DFT results

At the LDA level, ScGaAl2N4 in P3m1, no. 156 shows a mean electron effective mass of 0.85 electron masses.
At the PBEsol level, BAlAsSb in R3m (remark: without LO-TO splitting) shows a highest zone-center phonon frequency of 601 cm⁻¹.
According to r2SCAN, HfZr2CN2 in P3m1 has a formation energy of -1.74 eV per atom.
According to r2SCAN, Ta2AsP in Imm2 (-1% biaxial strain in the (001) plane) has a volume of 16.4 Å³ per atom.
At the PBEsol level, Pb2ZrHfO6 in Pm, no. 6 shows a shortest distance from Pb to another atom of 2.367 Å.
At the PET-OMat-S (machine-learned potential) level, ZrTa2IrSi4 in Pm shows a volume of 15.6 Å³ per atom.
According to PBEsol, Li2AgHF2 in P-3m1, no. 164 (-0.75% isotropic strain within the (0001) plane) has a volume of 9.9 Å³ per atom.
At the PET-OMat-S (machine-learned potential) level, Ti4ZnGeC2 in P-6m2, no. 187 (remark: without LO-TO splitting) shows a highest zone-center phonon frequency of 636 cm⁻¹.
According to LDA, W4SeTe7 in Pm, no. 6 (sheared by +2.25% between the [001] and [010] axes) has a density of states within about 0.4 eV of the Fermi level of 0.292 states/eV per atom.
According to PBE0, GaB3N2P2 in Imm2, no. 44 (+0.8% isotropic strain within the (010) plane) has a theoretical band gap of 2.90 eV.
At the r2SCAN level, GePb4C in P3m1, no. 156 shows a theoretical band gap of 0.00 eV.
At the LDA level, MgHgS2 in R3m (remark: without LO-TO splitting) shows a highest zone-center phonon frequency of 341 cm⁻¹.
According to MACE-MPA-0 (machine-learned potential), Ti3Ta2Pt4Cu in P4mm, no. 99 has a lowest optical phonon at the zone centre (negative if imaginary) of 40.06 cm⁻¹.
At the PBEsol level, GaY3N4 in P3m1 shows a density of 5.095 g/cm³, a mean distance to the nearest neighbour of 2.146 Å, a lattice constant a of 3.764 Å, a lattice constant c of 10.42 Å and a mean distance from the Y site to its 4 nearest neighbours of 2.236 Å.
At the vdW-DF-cx level, GeSe in Ibam, no. 72 shows an energy relative to the rocksalt structure of 118.2 meV/atom.
At the SevenNet-l3i5 (machine-learned potential) level, cubic perovskite YAlO3 shows a volume of 10.3 Å³ per atom. When YAlO3 (P63/mmc) is measured, the volume is 12.34 Å³/atom (diffraction).
At the HSE06@PBE level, Ta2O5 in I4/mmm, no. 139 shows a theoretical smallest direct gap of 3.455 eV. In experiments on Ta2O5 (Amm2), the band gap is 4.0 eV (powder, diffuse reflectance).
At the HSE06 level, Sr2HfSnO6 in Fm-3m, no. 225 shows a theoretical band gap of 5.81 eV.
According to rev-vdW-DF2, HfPtTe4 in P2/m, no. 10 has a density of states within about 0.2 eV of the Fermi level of 0.394 states/eV per atom.
According to LDA (VWN), VSnSe4 in P-3m1, no. 164 (remark: doubtful: the average over energy may be far from the value at the Fermi level itself, and can even change the other way) has a density of states within about 0.2 eV of the Fermi level of 0.448 states/eV per atom.
According to optB86b-vdW, hexagonal diamond Si in P63/mmc (+3% biaxial strain in the (0001) plane) (remark: without LO-TO splitting) has a highest zone-center phonon frequency of 488 cm⁻¹. In the lab, unstrained Si (4-layer polytype, P63/mmc) shows a highest zone-centre phonon of 516 cm⁻¹ (powder, Raman at room temperature).
At the r2SCAN level, Re3N in P-6m2 (+3% biaxial strain in the (11-20) plane, other dimensions held) (remark: doubtful: the k-mesh, or the interpolation on it, may be too coarse) shows a density of states within about 0.2 eV of the Fermi level of 0.469 states/eV per atom and a mean Fermi velocity of 5.728 10⁵ m/s.
At the SCAN level, FeYAsS in P4/nmm, no. 129 (antiferromagnetic order between adjacent (001) planes) shows a net magnetic moment of 0.00 μB per atom.
At the r2SCAN level, CdZnO2 in P3m1, no. 156 shows a volume of 14.1 Å³ per atom.